DFT results

[DFT (PBEsol)] Cd2SSe [P4/mmm], started as Pmm2: calculated density = 6.607 g cm⁻³, mean nearest-neighbour (NN) spacing = 2.763 Å, unit-cell edge length a = 3.907 Å, unit-cell parameter c = 5.529 Å, shortest Cd nearest-neighbor distance = 2.763 Å
[PBE+D3(BJ)] SiSSe [P3m1]: G_VRH = 31.64 GPa, Hill-averaged Young's modulus = 76.74 GPa, elastic constant C11 = 182.8 GPa, elastic constant C12 = 41.49 GPa, elastic constant C13 = 8.83 GPa
[DFT-LDA] PdFe3 [Cmmm]: electronic DOS in a window of about ±0.2 eV centered on the Fermi energy = 1.069 states/eV per atom, average Fermi velocity = 2.409 10⁵ m/s, spin polarization near the Fermi level = -65.10 %, largest single-site spin moment (m_max) = 2.659 μB
[HSE06@PBE] Mg5ZnTe6 [P31m]: calculated band gap = 2.97 eV
[PET-MAD-S 1.6 (machine-learned potential)] TaSi4C5 [R3m]: G_VRH = 142.1 GPa, Hill-averaged Young's modulus = 346.6 GPa, elastic constant C11 = 420.7 GPa, elastic constant C12 = 92.07 GPa, elastic constant C13 = 86.98 GPa, elastic constant C33 = 483.8 GPa
[WC] BaMg2P2 [P-3m1], ε_biax = +2.25% in the (0001) plane, all other strains zero: directionally averaged hole effective mass (harmonic mean) = 0.318 m_0, energy difference ΔE with respect to the unstrained lattice = 9.384 meV per atom, mean biaxial stress (tension positive) = 2.692 GPa
[DFT (PBEsol)] HfSe2, sheet: mean nearest-neighbour (NN) spacing = 2.656 Å, geometric thickness (center to center of the outermost atoms) = 3.141 Å, unit-cell edge length a = 3.710 Å, avg. NN distance at the Hf site (6 neighbors) = 2.656 Å
[MACE-MPA-0 (machine-learned potential)] LiGaO2 [P41212]: V/N = 11.7 Å³ per atom; vs expt.: LiGaO2 (Pna21): volume 10.75 Å³/atom (diffraction)
[DFT (PBEsol)] SbFeO3 [R3c], +0.75% shear deformation between [11-20] and [0001] (remark: doubtful): calculated band gap = 0.98 eV
[DFT (PBEsol)] Ca2NF [P-3m1]: unit-cell edge length a = 3.425 Å, unit-cell parameter c = 6.053 Å, calculated density = 3.055 g cm⁻³, mean nearest-neighbour (NN) spacing = 2.428 Å
[r2SCAN meta-GGA] B2 CuZr (remark: doubtful): net magnetization = 0.38 μB per atom
[PET-OMAD-S (machine-learned potential)] NbTaC2 [R-3m], fixed HfTaC2 cell: softest optical mode frequency at q = 0 (negative if unstable) = 76.49 cm^-1